{"formula": "Al2TiO5", "sg": "C2/c, no. 15", "xc": "r2SCAN meta-GGA", "calculated electronic band gap [eV]": 2.89}
{"formula": "RbTaTeO6", "sg": "Imma", "xc": "HSE06 hybrid DFT", "calculated electronic band gap [eV]": 4.23}
{"formula": "antiperovskite Mg3SbN", "xc": "HSE06 hybrid DFT", "calculated electronic band gap [eV]": 1.43, "observed": "Mg3SbN (Pm-3m): smallest direct gap = 1.3 eV (film, 295 K, optical absorption onset)"}
{"formula": "LaCd12Zn3NTe15", "sg": "R3m, no. 160", "xc": "HSEsol", "calculated electronic band gap [eV]": 1.66}
{"formula": "Nb9O21(PO4)", "sg": "I-4, no. 82", "xc": "an optimally tuned hybrid with spin-orbit coupling", "calculated electronic band gap [eV]": 4.00}
{"formula": "Ag2GeSe2S", "sg": "Cmc2_1, no. 36", "xc": "HSE06 hybrid DFT", "calculated electronic band gap [eV]": 1.07}
{"formula": "Mg3ZnBeTe5", "sg": "P2_1, no. 4", "xc": "HSE06 hybrid DFT", "calculated electronic band gap [eV]": 3.25}
{"formula": "Ca8HgGe15O40", "sg": "Cm, no. 8", "xc": "HSEsol", "calculated electronic band gap [eV]": 2.91}
{"formula": "K3YSc2Se2S4", "sg": "C2/m, no. 12", "xc": "HSE06 hybrid DFT", "calculated electronic band gap [eV]": 2.79}
{"formula": "MoRe16OsAs42", "sg": "Cm, no. 8", "xc": "HSE06 hybrid DFT", "calculated electronic band gap [eV]": 0.00}
{"formula": "Na2Ca3(O2)4", "sg": "C2/c", "xc": "HSE06 hybrid DFT", "calculated electronic band gap [eV]": 4.60}
{"formula": "CsSc8Te10", "sg": "Pmm2, no. 25", "case": "non-spin-polarized", "xc": "r2SCAN meta-GGA", "calculated electronic band gap [eV]": 0.00}
{"formula": "Li3Al3Sb4", "sg": "P-42m", "xc": "HSE06 with spin-orbit coupling", "calculated electronic band gap [eV]": 1.05}
{"formula": "Cu2Mo4O13", "sg": "P-1", "xc": "HSE06 hybrid DFT", "calculated electronic band gap [eV]": 1.61}
{"formula": "Os2As3Se", "sg": "C2/m, no. 12", "xc": "HSE06 hybrid DFT", "calculated electronic band gap [eV]": 0.75}
{"formula": "2H-WS2", "sg": "P63/mmc", "xc": "an optimally tuned hybrid with spin-orbit coupling", "calculated electronic band gap [eV]": 1.33, "observed": "band gap = 1.35 eV (indirect)"}